Calculated properties

* Nb8Co in I4/mmm: GGA-PBEsol near-Fermi-level density of states (DOS, window half-width ≈ 0.4 eV) 0.969 states/eV per atom
* HfZr3Al2C2 in P3m1: BEEF-vdW near-Fermi-level density of states (DOS, window half-width ≈ 0.4 eV) 0.374 states/eV per atom
* SrMnP in P4/nmm, substitutional Re impurity at the Mn site, 1 out of 8: r²SCAN+rVV10 (remark: doubtful) near-Fermi-level density of states (DOS, window half-width ≈ 0.4 eV) 0.461 states/eV per atom, degree of spin polarisation around E_F -35.72 %, total spin magnetic moment of the cell 16.7 μ_B, maximum site-projected spin moment 3.575 μ_B
* Pt2Si in P31m, substitutional Pb impurity at the Pt site (11-fold site), 1 out of 18: LDA near-Fermi-level density of states (DOS, window half-width ≈ 0.4 eV) 0.208 states/eV per atom
* SrIr2Zn in R-3m: GGA-PBEsol near-Fermi-level density of states (DOS, window half-width ≈ 0.4 eV) 0.701 states/eV per atom
* V8W in I4/mmm, substitutional Mn impurity at the vanadium site (14-fold site), 1 out of 24: HSEsol near-Fermi-level density of states (DOS, window half-width ≈ 0.4 eV) 0.965 states/eV per atom
* La2Pd4InAl3 in C222, neutral missing Pd atom (site 2 of 3), 30-atom host supercell: GGA-PBEsol near-Fermi-level density of states (DOS, window half-width ≈ 0.4 eV) 0.626 states/eV per atom
* ZrTi3Fe4H4 in Fmm2: GGA-PBEsol near-Fermi-level density of states (DOS, window half-width ≈ 0.4 eV) 0.645 states/eV per atom, arithmetic mean of the Voigt and Reuss shear moduli 77.07 GPa, Young's modulus (Voigt–Reuss–Hill average) 203.9 GPa, ω_max(Γ) of the simulation cell 1330 1/cm, mixing energy relative to TiFeH and ZrFeH in the Pmma structure 23.25 meV atom⁻¹, Poisson's ratio (Hill) 0.323
* Ti2Ta2Ge3Si5 in C2: WC near-Fermi-level density of states (DOS, window half-width ≈ 0.4 eV) 0.320 states/eV per atom
* Ru3Ge7 in Im-3m: LDA near-Fermi-level density of states (DOS, window half-width ≈ 0.4 eV) 0.458 states/eV per atom
* La2Ni2Ga in Cmmm: r²SCAN near-Fermi-level density of states (DOS, window half-width ≈ 0.4 eV) 0.726 states/eV per atom
* TaWS2Se2 in P3m1, substitutional In impurity at the W site, 1 out of 4: vdW-DF-cx near-Fermi-level density of states (DOS, window half-width ≈ 0.4 eV) 0.572 states/eV per atom
* SrRh6GeAs3 in P-6m2, neutral missing Rh atom (11-fold site), 33-atom host supercell: r²SCAN near-Fermi-level density of states (DOS, window half-width ≈ 0.4 eV) 0.448 states/eV per atom
* ZrTi4Fe5 in P4/mmm, neutral missing Zr atom, 40-atom host supercell: GGA-PBEsol near-Fermi-level density of states (DOS, window half-width ≈ 0.4 eV) 0.574 states/eV per atom
* Ni15Sn4Sb in P4/mmm: GGA-PBEsol (remark: doubtful: the average over energy may be far from the value at the Fermi level itself, and can even change the other way) near-Fermi-level density of states (DOS, window half-width ≈ 0.4 eV) 0.648 states/eV per atom
* La2ZnIrO6 in P21/c: GGA-PBEsol near-Fermi-level density of states (DOS, window half-width ≈ 0.4 eV) 0.528 states/eV per atom, degree of spin polarisation around E_F -30.49 %, maximum site-projected spin moment 0.437 μ_B; vs experiment: ordered moment 0.87 μB (monoclinic double perovskite, for Ir, 1.8 K, neutron powder diffraction)
* Ru2Rh3Co5 in P3m1, substitutional Fe impurity at the Co site (site 5 of 5), 20% Fe doping: r²SCAN near-Fermi-level density of states (DOS, window half-width ≈ 0.4 eV) 1.013 states/eV per atom, degree of spin polarisation around E_F -24.50 %, total spin magnetic moment of the cell 11.82 μ_B, maximum site-projected spin moment 3.028 μ_B
* Sr3Mg2Au4Ga2 in P-3m1: GGA-PBEsol near-Fermi-level density of states (DOS, window half-width ≈ 0.4 eV) 0.521 states/eV per atom
* UCo2Si2 in Fmmm, neutral missing U atom, 30-atom host supercell: r²SCAN near-Fermi-level density of states (DOS, window half-width ≈ 0.4 eV) 0.708 states/eV per atom, degree of spin polarisation around E_F -14.85 %, total spin magnetic moment of the cell 0.762 μ_B, maximum site-projected spin moment 2.060 μ_B
* Y2Pd5Ag in I4/mmm, neutral Y-on-Ag antisite, 32-atom cell: r²SCAN near-Fermi-level density of states (DOS, window half-width ≈ 0.4 eV) 0.277 states/eV per atom
* MgNb2Ir2 in P4/mbm, W substituting for Nb, 1 in 12: LDA near-Fermi-level density of states (DOS, window half-width ≈ 0.4 eV) 0.633 states/eV per atom
* Mg4La2PtCu in Amm2, neutral missing La atom (next to 10 Mg and 3 Pt), 32-atom host supercell: LAK near-Fermi-level density of states (DOS, window half-width ≈ 0.4 eV) 0.515 states/eV per atom
* TaSn2PtSe8 in P3m1: HSE near-Fermi-level density of states (DOS, window half-width ≈ 0.4 eV) 0.167 states/eV per atom
* Pd8Zn2Se in P4/mmm, substitutional Br impurity at the Se site, 1 out of 4: HSE near-Fermi-level density of states (DOS, window half-width ≈ 0.4 eV) 0.434 states/eV per atom
* Ta3V2CN4 in P-6m2, neutral antisite C on the N sublattice (next to 6 Ta), 40-atom host supercell: GGA-PBEsol near-Fermi-level density of states (DOS, window half-width ≈ 0.4 eV) 0.449 states/eV per atom
* Ta5W2VC8 in Cm, neutral missing W atom (site 1 of 2), 48-atom host supercell: rMS-RPBEl (remark: doubtful: the average over energy may be far from the value at the Fermi level itself, and can even change the other way) near-Fermi-level density of states (DOS, window half-width ≈ 0.4 eV) 0.330 states/eV per atom
* Sr2PtPd3Si4 in C222, neutral N interstitial, 30-atom host supercell: r²SCAN near-Fermi-level density of states (DOS, window half-width ≈ 0.4 eV) 0.391 states/eV per atom
* Ca3InNSb2 in Immm, substitutional Si impurity at the Sb site, 1 out of 10: LDA near-Fermi-level density of states (DOS, window half-width ≈ 0.4 eV) 0.291 states/eV per atom
* Pt2Sn3 in P63/mmc: r²SCAN+rVV10 near-Fermi-level density of states (DOS, window half-width ≈ 0.4 eV) 0.307 states/eV per atom
* Ba2Ir3AgSn4 in C222, substitutional Al impurity at the Sn site (site 1 of 3), 1 out of 12: HSE near-Fermi-level density of states (DOS, window half-width ≈ 0.4 eV) 0.560 states/eV per atom
* B6N5P in Pmm2, neutral B vacancy (site 2 of 4), 48-atom cell: GGA-PBEsol near-Fermi-level density of states (DOS, window half-width ≈ 0.4 eV) 0.152 states/eV per atom
* HfZrSe3Te in P-3m1, neutral missing Zr atom, 36-atom host supercell: rVV10 near-Fermi-level density of states (DOS, window half-width ≈ 0.4 eV) 0.186 states/eV per atom